{"compound": "rubidium germanium bromide", "space_group": "R3m, No. 160", "method": "r2SCAN+rVV10", "average volume per atom [Å³/atom]": 34, "expt.": "RbGeBr3 (Pna21): volume 34.80 Å³/atom (diffraction)"}
{"compound": "Zr2CuSb3", "space_group": "P-4m2", "method": "r2SCAN+rVV10", "planar-surface αs [%]": 49, "−ε1/ε2 at 633 nm": 0.00, "R at 633 nm [%]": 47, "luminous transmittance in daylight (10 nm film) [%]": 31, "ΔR between polarizations at 633 nm [points]": 0, "⟨ε2^inter⟩ (λ = 800–2500 nm)": 24.8}
{"compound": "indium monotelluride", "space_group": "F-43m, No. 216", "method": "r2SCAN+rVV10", "ratio of the second-largest to the largest principal plasma energy": 1}
{"compound": "BiLiSb2", "space_group": "P-3m1, No. 164", "method": "r2SCAN, for the best-conducting or the mean polarisation", "Epl of the lowest plasmon mode (best-conducting or average polarization) [eV]": 5.05}
{"compound": "NaLa2TaO6", "space_group": "P21/c", "method": "r2SCAN", "volumetric mass density [g/cm3]": 6.91, "signed distance to the hull of all other phases (positive above) [meV atom⁻¹]": -5, "cohesive energy of the solid [eV atom⁻¹]": 6.75}
{"compound": "BBe3F16K4Li3", "space_group": "P1, No. 1", "method": "PBEsol", "volumetric mass density [g/cm3]": 2.09}
{"compound": "Cl2I2La3O12Y", "space_group": "P21212, No. 18", "system": "compare: mixture", "method": "PBEsol against the same mixture", "PBEsol energy relative to the mixture of competing phases [meV atom⁻¹]": 17}
{"compound": "AlLiSi", "space_group": "F-43m, No. 216", "method": "r2SCAN", "computed Eg [eV]": 0.3}
{"compound": "Ca3LiO6Ru", "space_group": "R-3c, No. 167", "method": "r2SCAN", "average volume per atom [Å³/atom]": 12}
{"compound": "hafnium(IV) nitride", "space_group": "C2/m, No. 12", "method": "r2SCAN", "formation energy per atom [eV atom⁻¹]": -1.9}
{"compound": "BaCaPt", "space_group": "Pnma", "method": "r2SCAN", "average volume per atom [Å³/atom]": 31}
{"compound": "Ga2Pd", "space_group": "Fm-3m, No. 225", "method": "r2SCAN", "formation energy per atom [eV atom⁻¹]": -0.4}